Within rev-vdW-DF2, SSe₇Sn₄ (#156) is found to have a volume of 26 Å³/atom. Within LDA, N₃NbV₂ (#174) ((0001)-plane biaxial strain: +0.75%) is found to have a volume of 10 Å³/atom. NbS₃SeW (#156) ((0001)-plane biaxial strain: -1.5%) was studied in GFN1-xTB (tight binding) (remark: doubtful: it relaxed to a cell whose proportions differ from the given one's by over 8%), where its volume equals 17 Å³/atom. Within PBEsol, AlBrPRb (#9) ((100)-plane biaxial strain: +1.5%) is found to have a volume of 32 Å³/atom. Experimentally, SrTl (Pm-3m) has a volume of 32.92 Å³/atom (diffraction). Within LDA, SrTl (Pm-3m) is found to have a volume of 31 Å³/atom. Mg₄O₈TiZr (#12) (uniaxially strained by +1.5% along [001]) was studied in rigid-ion Morse (force field), where its volume equals 12 Å³/atom. AlGa3N4 (P3m1) (-0.75% uniaxial strain along [11-20]) was studied in GFN1-xTB (tight binding), where its volume equals 13 Å³/atom. Within PBE+U, Ba₃NaO₆V (#167) is found to have a volume of 16 Å³/atom. Within r2SCAN, SiZnZr (#189) is found to have a volume of 17 Å³/atom. Experiment gives Si3N4 (P31c) a volume of 10.49 Å³/atom (diffraction). Within PBEsol, α-Si3N4 (P31c) is found to have a volume of 11 Å³/atom. Hf₂MoSi₈W (#21) was studied in MACE-MPA-0 (machine-learned potential), where its volume equals 15 Å³/atom. Within r2SCAN, Ge₂NiRu (#123) is found to have a volume of 13 Å³/atom. Within PBE, NbO₄Os (#65) (uniaxially strained by +1% along [100]) is found to have a volume of 11 Å³/atom. Experimentally, unstrained AgMg (Pm-3m) has a volume of 18.16 Å³/atom (diffraction). CsCl-type AgMg ((001)-plane biaxial strain: +3%) was studied in TPSS, where its volume equals 19 Å³/atom. Experiment gives unstrained SrTiO3 (Pm-3m) a volume of 11.85 Å³/atom (diffraction). SrTiO3 (P63/mmc) (+1.2% biaxial strain in the (0001) plane) was studied in PBEsol, where its volume equals 12 Å³/atom. Within PBEsol, Ti7C3N4 (I4mm) (at 4.5 GPa) is found to have a volume of 9 Å³/atom. Within PBE, Ti5SiN8 (F-43m) (+1% biaxial strain in the (001) plane) is found to have a volume of 11 Å³/atom. Within PBE, BiNbO₆Sr₂ (#123) (at p = 10 GPa) is found to have a volume of 14 Å³/atom. MoN₂Nb (#164) (uniaxially strained by -2% along [0001]) was studied in PBEsol, where its volume equals 10 Å³/atom. Within SevenNet-l3i5 (machine-learned potential), Ge₂HfO₈Zr (#82) is found to have a volume of 11 Å³/atom. BaSrZr2O6 (P4/mmm) (at 3 GPa) was studied in LDA, where its volume equals 14 Å³/atom. HfTa2C2Si (P-3m1) was studied in r2SCAN, where its volume equals 13 Å³/atom. Within SCAN, EuN₂Si (#156) is found to have a volume of 13 Å³/atom. SiSn (#216) was studied in PBE, where its volume equals 28 Å³/atom. Within Stillinger-Weber (force field), S₂SeTeZn₄ (#156) (ordered P3m1 structure with 30% unlike-atom pairs) is found to have a volume of 23 Å³/atom. Within SevenNet-0 (machine-learned potential), NaNbO₆PbZr (#216) is found to have a volume of 14 Å³/atom. As measured, unstrained O4TaY (P2/c) has a volume of 12.21 Å³/atom (diffraction). M'-O₄TaY (uniaxially strained by -2% along [010]) was studied in PBE, where its volume equals 12 Å³/atom. NdFe2Hg4 (Pmn21) was studied in PBE, where its volume equals 22 Å³/atom. Within optB88-vdW, AgHf₂ (#139) is found to have a volume of 20 Å³/atom. Within PBE, CuGa₂InO₄ (#187) is found to have a volume of 12 Å³/atom. Within PET-OMat-S (machine-learned potential), CuIr₃Ni₂ (#156) is found to have a volume of 13 Å³/atom. Within WC, Ge₂SiSn (#8) is found to have a volume of 25 Å³/atom.